* CdCl2-type NiCl2 (space group No. 166), -1% (0001) biaxial strain: DFT (LDA) volume 17.8 Å³ per atom [experimental value: unstrained NiCl2 (R-3m): volume 20.31 Å³/atom (diffraction)]
* SmCo4Sb6 (space group No. 121): DFT-PBE volume 20.4 Å³ per atom
* IrV3O8 (space group C2/m): DFT (r2SCAN) volume 10.0 Å³ per atom
* TiNbO4 (space group No. 113): MACE-MPA-0 (machine-learned potential) volume 11.5 Å³ per atom
* K2TaNbO6 (space group P4/mmm), -0.5% biaxial strain in the (110) plane: DFT-PBEsol volume 12.6 Å³ per atom
* CoCuPt (space group No. 194): MACE-MPA-0 (machine-learned potential) volume 13.3 Å³ per atom
* TiSO5 (space group No. 62): DFT-PBEsol volume 13.7 Å³ per atom [experimental value: volume 12.95 Å³/atom (298 K, diffraction)]
* Sr3VMnO8 (space group No. 160), +3% (0001) biaxial strain: PET-OMat-S (machine-learned potential) volume 15.1 Å³ per atom
* NiSi (space group P63/mmc): DFT-PBE volume 12.9 Å³ per atom [experimental value: NiSi (Pnma): volume 12.09 Å³/atom (diffraction)]
* AlB5N4P2 (space group No. 156): rev-vdW-DF2 volume 11.6 Å³ per atom
* SbVSe4 (space group No. 187), +1% (0001) biaxial strain: PBE+D3(BJ) volume 22.6 Å³ per atom
* CsCl-type AuMg: DFT-PBEsol volume 17.2 Å³ per atom [experimental value: volume 17.31 Å³/atom (diffraction)]